Calculated properties

When TiSi₃Ge₄ (No. 215) is calculated with GW (G₀W₀@PBE), the calculated bandgap energy is 0.55 eV.

When K₃SbS₄ (No. 217) is calculated with B3LYP, the calculated bandgap energy is 3.65 eV.

When Mg₁₄CuMnO₁₆ (magnesium copper manganese oxide) (No. 123) is calculated with PBE, the calculated bandgap energy is 0.00 eV.

We ran PBE0@PBE on M-YTaO₄ and found that its calculated bandgap energy is 6.63 eV. When YTaO4 (C2/c) is measured, the optical gap is 5.0 eV (single crystal, absorption edge from Tauc plots of polarized transmittance).

When alpha-cristobalite SiO2 (P41212) is calculated with r²SCAN0, the calculated bandgap energy is 8.42 eV. As measured, SiO2 (amorphous, fused silica) has a band gap of 9.0 eV (298 K).

We ran AM05 on TiNiCuGa (P4mm) and found that its calculated bandgap energy is 0.00 eV.

We ran PBE on WTaSe₄ (tungsten tantalum selenide) (No. 187) and found that its calculated bandgap energy is 0.00 eV.

We ran AM05 on SnGe3SeTe3 (Cm) (-2% biaxial strain in the (001) plane) (remark: doubtful: so small a gap may close between the k-points) and found that its calculated bandgap energy is 0.06 eV.

When AuGaSSe (Cm) is calculated with LDA, the calculated bandgap energy is 0.00 eV.

We ran GW (G₀W₀@PBE) on B2 RbI and found that its calculated bandgap energy is 5.45 eV. As measured, RbI (rocksalt, Fm-3m) has a band gap of 6.1 eV.

We ran LAK on TaNbO₅ (tantalum niobium oxide) (No. 10) ((100)-plane biaxial strain: +1%) and found that its calculated bandgap energy is 2.29 eV.

We ran PBEsol on Hf₅ZrN₆ (hafnium zirconium nitride) (No. 12) ((001)-plane biaxial strain: -2%) and found that its calculated bandgap energy is 0.00 eV.

We ran HSE06@PBE on In₃Al₃PAs₅ (No. 8) and found that its calculated bandgap energy is 1.51 eV.

We ran PBE0@PBE on ordered Ta₁.₅Nb₀.₅O₅ (No. 6) (under biaxial strain of -3.6% in the (001) plane, other dimensions fixed) and found that its calculated bandgap energy is 4.73 eV.

When BaSrZrTiO₆ (No. 25) (-1.5% strain applied along the [001] axis) is calculated with vdW-DF-C09, the calculated bandgap energy is 2.38 eV.

We ran GW (G₀W₀@PBE) on Y₂ScInN₄ (yttrium scandium indium nitride) (No. 10) and found that its calculated bandgap energy is 1.47 eV.